First-principles data

Within r2SCAN meta-GGA, Ca2Zr3O8 in R-3m, No. 166 is found to have a B0 of 121 GPa.

Within DFT (PBEsol), BaY3Pt4 in Pmmn, No. 59 is found to have a total magnetic moment per atom of 0.00 μB per atom.

The (1-10) surface of SrY4Si3O13 in P1 was studied in r2SCAN meta-GGA, where its surface energy equals 1.27 J/m².

Within r2SCAN+rVV10, K16Cd8Te15 in C2, No. 5 is found to have a volume per atom of 37.6 Å³/atom.

Mo23Rh4Al3 in P4/mmm, No. 123 was studied in r2SCAN meta-GGA, where its theoretical density equals 9.84 g/cc, its decomposition energy ΔEd (compound minus competing phases) equals 54 meV per atom, its atomization energy per atom equals 5.59 eV/atom and its N(EF) equals 0.62 per eV per atom.

Zr16PbC8BiTe6 in Amm2, No. 38 was studied in r2SCAN meta-GGA, where its ΔHf equals -0.96 eV/atom.

Within r2SCAN meta-GGA, Mg2ReB4F in R-3m is found to have a volume per atom of 9.7 Å³/atom.

Within r2SCAN meta-GGA, the (102) surface plane of Ta3Ru8Al5 in I4/mmm, No. 139 is found to have a surface energy of 2.73 J/m².

A neutral Ag vacancy in CsAgHfTeSe2 in Cmcm was studied in r2SCAN+rVV10, where its change in total cell magnetization due to one vacancy equals 0.00 μB.

Within r2SCAN meta-GGA, MnNb2O6 in P21/c, No. 14 is found to have a volume per atom of 11.7 Å³/atom. In experiments on MnNb2O6 (Pbcn), the volume is 11.73 Å³/atom (diffraction).

Na2Sr4Be5Si5 in R3m, No. 160 was studied in a learned potential, on slabs that it relaxed and DFT didn't, where its Wulff-averaged surface energy from slabs optimized by a machine learning interatomic potential without DFT relaxation equals 0.39 J/m², its area fraction of the dominant facet family in the Wulff shape (MLIP-relaxed slabs, no DFT relaxation) equals 74 %, its flatness of the equilibrium crystal shape from slabs relaxed with a machine-learning potential rather than DFT equals 5.58, its elongation of the equilibrium crystal shape from slabs relaxed with a machine-learned potential rather than DFT equals 1 and its Wulff shape sphericity (MLIP-relaxed slabs, no DFT relaxation) equals 0.59.

Within r2SCAN+rVV10, Ac6PtI10 in P-1, No. 2 is found to have a theoretical density of 6.03 g/cc, a decomposition energy ΔEd (compound minus competing phases) of 35 meV per atom and an atomization energy per atom of 4.13 eV/atom.

Within a learned potential, on a structure that the potential relaxed and DFT didn't, NaZr6C2 in P4/nmm, No. 129 is found to have a volume of the MLFF-optimized structure without DFT optimization of 19.56 Å³/atom, a ΔEf with both energy and relaxation from an ML potential instead of DFT of -0.263 eV/atom and a ΔE_MLIP vs. competing phases (MLIP-relaxed, not DFT-relaxed) of 240 meV per atom.

Within r2SCAN meta-GGA, LiNi3O6 in C2/m, No. 12 is found to have a modulus of rigidity (G) of 49 GPa and a Young's modulus of elasticity of 122 GPa.

Within HSE06 hybrid DFT, B4SbAs3 in Pmn21, No. 31 is found to have a volume per atom of 14.6 Å³/atom.

The (0001) surface plane of Zr2TaC2Sb2 in R-3m, No. 166 was studied in r2SCAN meta-GGA, where its surface energy equals 0.05 J/m².